Benchmark for C6H7ClCoN2O3 (P21/c)

### Volume
| source | value | notes |
|---|---|---|
| measured | 10.84 Å³/atom | 293 K, diffraction |
| r2SCAN+rVV10 | 10.08 Å³/atom | calculated |